Simulation summary

zinc-blende beryllium sulfide (space group F-43m), at 6 GPa / HSE06 / calculated energy band gap: 3.91 eV; vs lab value: BeS (F-43m) at ambient pressure: band gap = 5.5 eV
magnesium lead selenide (Mg3PbSe4) (space group P-43m) / PBE0@PBE / calculated minimum vertical band gap: 3.111 eV
ordered Zn0.5Hg0.5Te (space group P-4m2) / PBE / G_H: 16.27 GPa / E_VRH: 42.72 GPa / maximum zone-centre phonon frequency ω_max of the modelled cell: 157.9 cm-1 / Poisson's ratio (Voigt–Reuss–Hill average): 0.313 / longitudinal wave velocity of the polycrystalline aggregate: 3.020 km/s / shear sound speed (polycrystalline): 1.576 km/s
rubidium lanthanum sulfide (RbLaS2) (space group R-3m) / PET-OMAD-S (machine-learned potential) / bulk elastic modulus: 33 GPa
silicon diselenide (space group P4_12_12) / PBEsol / directionally averaged hole effective mass (harmonic mean): 0.495 m_0 / G_H: 16.50 GPa / E_VRH: 39.62 GPa / elastic stiffness c11: 55.34 GPa / elastic stiffness c12: 1.44 GPa
NiSi3P4 (space group I-42m), +2% biaxial strain in the (001) plane / PBE / calculated minimum vertical band gap: 0.449 eV
beta-tin (space group I4_1/amd) / LDA / D(E) averaged from about 0.4 eV below to about 0.4 eV above E_F: 0.465 states/eV per atom
TiWRhCu (space group P4mm) / r2SCAN / ab-plane ρ × λ: 10.67 10⁻¹⁶ Ω m² / c-axis resistivity scaling figure of merit (ρ_0λ): 20.91 10⁻¹⁶ Ω m²
hafnium vanadium niobium nitride (HfVNbN3) (space group I4mm) / r2SCAN+SOC (remark: doubtful: it includes the strain energy of another functional's geometry) / formation energy: -1.39 eV per atom
titanium aluminide (space group I4_1/amd) / r2SCAN / mean atomic volume: 16.2 Å3/atom
L10 PdPt (space group P4/mmm) / EAM (force field) / mixing enthalpy (reference states: Pd and Pt, both in space group Fm-3m): 12.12 meV/atom
Be-Au compound BeAu (space group Pm-3m) / PET-OMAD-S (machine-learned potential) / mean atomic volume: 12.6 Å3/atom; vs lab value: BeAu (P213): volume = 12.71 Å³/atom (diffraction)
ordered Sc0.5In0.5N (space group P3m1), +1.2% biaxial strain in the (0001) plane / PBEsol / shear sound speed (polycrystalline): 2.930 km/s / θ_D from the mean sound velocity: 399.2 K
beta-MoB2 (space group R-3m), +1% biaxial strain in the (0001) plane / r2SCAN / D(E) averaged from about 0.2 eV below to about 0.2 eV above E_F: 0.297 states/eV per atom / Drude plasma energy ħω_p averaged over directions: 6.150 eV / ab-plane unscreened plasma frequency: 5.462 eV / unscreened plasma frequency along c: 7.336 eV / direction-averaged ρλ: 9.215 10⁻¹⁶ Ω m² / ab-plane ρ × λ: 10.90 10⁻¹⁶ Ω m²
ordered In0.5Ga0.5N (space group P3m1), -1.2% biaxial strain in the (0001) plane / GFN1-xTB (tight binding) / E_strain: 2.109 meV/atom / mean in-plane stress (negative in compression): -1.966 GPa
LaNiO3 (space group R-3c) / PBEsol / D(E) averaged from about 0.2 eV below to about 0.2 eV above E_F: 0.358 states/eV per atom / near-E_F spin polarization: -23.74 % / largest single-site spin moment (m_max): 0.189 μ_B